Simulation summary

Formula & Symmetry & Case & Functional & Result & experiment \\
\hline
Ca$_{2}$PdIn & P4/mmm & - & r²SCAN & net magnetic moment μ 0.00 μB per atom & - \\
KScTe$_{2}$ & R$\bar{3}$m & - & r²SCAN & electron effective mass m* 0.73 mₑ & - \\
LaNbO4 & I41/amd & - & GGA-PBEsol & atomic volume 16.2 Å^3/atom & LaNbO4 (C2/c): volume = 13.85 Å³/atom (diffraction) \\
Cs5Pb3F11 & Ima2 & - & r²SCAN & ΔH$_{f}$ -2.74 eV per atom & - \\
Cs$_{2}$TlBiBr$_{6}$ & P2$_{1}$/c & - & r2SCAN+rVV10 & net magnetic moment μ 0.00 μB per atom & - \\
Ni3Ti-type TiPt$_{3}$ & - & wavelength: 633, thickness: 10 & r2SCAN, from the optical spectrum & intraband plasma frequency 1.66 eV & - \\
BaPt2Al2 & P4/nmm & - & r²SCAN & net magnetic moment μ 0.00 μB per atom & - \\
Ba$_{4}$SbAsO & I4mm & - & r2SCAN+rVV10 & calculated energy band gap 0.92 eV & - \\